| formula | symmetry | method | result | experiment |
|---|---|---|---|---|
| Ge₂NiPt₃ | Ibam, #72 | r2SCAN | density of states at the Fermi level 0.19 per eV per atom | - |
| CrMnP₂Yb | I4̄m2, #119 | r2SCAN | DOS at EF with SOC 0.84 per eV per atom | - |
| BaCa2Au2 | I4/mmm | r2SCAN | V/N 31.2 Å³ per atom | - |
| AlCa₂Rh₅Si₂ | P4/mbm, #127 | r2SCAN | modulus of the aluminum nuclear quadrupole coupling e²Qq/h 4.86 MHz; highest-frequency Al NQR line 1.46 MHz; electric field gradient (EFG) Vzz at silicon nuclei 0.41 ×10²¹ V/m²; EFG asymmetry (Si) 0.07 | - |
| CsFe₂I₈Tl | P3̄, #147 | r2SCAN+U+rVV10 shifted to the HSE06 gap | ordinary index no at 589 nm (E ⊥ c) 2.94; refractive index at 589 nm for light polarized along c 3.01 | - |
| BiScTe₄Tl₂ | P2/m, #10 | r2SCAN+rVV10 | Sc 3d electron count per atom (filled states) 1.6; occupied Sc 3d band centre relative to the VBM -2.57 eV; Te 5s electron count per atom (filled states) 1.8; occupied Te 5s band centre relative to the VBM -11.28 eV; Te 5p electron count per atom (filled states) 4.5; occupied Te 5p band centre relative to the VBM -2.75 eV | - |
| Be₂F₈LiNa₃ | P2₁/c, #14 | r2SCAN + spin-orbit coupling | Eg (r2SCAN+SOC) 8.17 eV | - |
| Al₃Rh₄Sc | P4/mmm, #123 | r2SCAN | Drude plasma frequency 4.06 eV; RMS Fermi velocity 6.33 ×10⁵ m/s; bulk resistivity × electron mean free path 20.4 ×10⁻¹⁶ Ω m²; minimum unscreened plasma frequency 3.88 eV; ωp,max 4.14 eV; ρ0λ along the best axis 18.8 ×10⁻¹⁶ Ω m² | - |
| C₆CoN₆NaRb₂ | P2₁/c, #14 | r2SCAN | hole effective mass at 4° from the c* axis 14 m_0; m* of holes at 4° from the a-axis 15 m_0; hole effective mass along b 16 m_0 | - |
| NbPd₄Ti | Pmmm, #47 | r2SCAN | ε1 at 633 nm 5.8; dielectric loss factor ε″ at 633 nm wavelength 22 | - |
| FePrSi₂ | Cmcm, #63 | r2SCAN | V/N 18.1 Å³ per atom | volume 17.55 Å³/atom (diffraction) |
| CdLa₂O₂Se₂ | P4₂/nmc, #137 | r2SCAN shifted to the HSE06 gap | n(0) 2.39; electronic dielectric constant 5.70; refractive index n (λ = 589 nm) 2.52; long-wavelength birefringence 0.031; birefringence at 589 nm 0.046; Abbe no. 13 | - |